DFT results

When RbLiZnBr4 [I-4] is calculated with r²SCAN, the volume is 33.2 Å³ per atom.
When Cu3ScSe3 [P-31m] is calculated with r²SCAN, the volume is 18.4 Å³ per atom.
When CdVF4 [P2/c] is calculated with r²SCAN, the volume is 13.5 Å³ per atom.
We ran rev-vdW-DF2 on Sn2Sb2Te5 [P3m1] and found that its volume is 32.8 Å³ per atom.
When Ti6PbBi [Pm-3] is calculated with GGA-PBEsol, the volume is 17.9 Å³ per atom.
When InIrF6 [Fm-3m] is calculated with r²SCAN, the volume is 16.8 Å³ per atom.
We ran GGA-PBE on K2LiInSb2 [P-4m2] and found that its volume is 32.2 Å³ per atom.
We ran r2SCAN+rVV10 on CoAuSe2Br4 [C2] and found that its volume is 26.0 Å³ per atom.
When ScCu4Sn [F-43m] is calculated with r²SCAN, the volume is 14.5 Å³ per atom.
We ran r2SCAN+rVV10 on GdCl2 [P-3m1] and found that its volume is 26.0 Å³ per atom.
We ran r²SCAN on L12 HfAl3 and found that its volume is 16.8 Å³ per atom.
When K2CoTe2 [Ibam] is calculated with r²SCAN, the volume is 34.9 Å³ per atom.
When BaTeO3 [P21/m] is calculated with PBE0, the volume is 18.8 Å³ per atom. Experiment gives BaTeO3 (P21/m) a volume of 18.76 Å³/atom (diffraction).
When CoCl2 [P42/nmc] is calculated with r2SCAN+U, the volume is 25.1 Å³ per atom. In the lab, CoCl2 (R-3m) shows a volume of 21.09 Å³/atom (diffraction).
We ran GGA-PBE on FeSbS [P21/c] and found that its volume is 16.7 Å³ per atom. In the lab, it shows a volume of 16.59 Å³/atom (diffraction).
When RbH2I2 [P-4m2] is calculated with r²SCAN, the volume is 30.8 Å³ per atom.